Ba₂NbN₃ (C2/c)
functional: r2SCAN meta-GGA
volume: 20.2 Å³ per atom

Gd2Si2O7 (C2/m)
functional: r2SCAN meta-GGA
volume: 13.5 Å³ per atom
measured: Gd2Si2O7 (P-1): volume 12.29 Å³/atom (diffraction)

MgCd₂O₃ (Cc)
functional: r2SCAN meta-GGA
volume: 14.6 Å³ per atom

orthorhombic TmCrO₃
functional: r2SCAN+U
volume: 10.6 Å³ per atom

K₃GdSi₂O₇ (P6₃/mcm)
functional: r2SCAN meta-GGA
volume: 15.8 Å³ per atom
measured: volume 15.82 Å³/atom (diffraction)

Mg14CdZnO16 (Pmmm)
functional: r2SCAN meta-GGA
volume: 9.6 Å³ per atom

Cu₂ZnSnTe₂Se₂ (C2)
functional: r2SCAN+rVV10
volume: 25.4 Å³ per atom

Sn₃(P₂O₇)₂ (P2₁/c)
functional: r2SCAN meta-GGA
volume: 14.5 Å³ per atom

CaLa2HfO6 (P21/c)
functional: r2SCAN meta-GGA
volume: 14.5 Å³ per atom

Ba₂SnTe₂S₂ (P2₁/m)
functional: r2SCAN+rVV10
volume: 33.2 Å³ per atom

ScTiO₃ (R-3)
functional: r2SCAN+U
volume: 11.2 Å³ per atom

stephanite (Ag₅SbS₄)
functional: r2SCAN meta-GGA
volume: 21.2 Å³ per atom
measured: volume 20.80 Å³/atom (diffraction)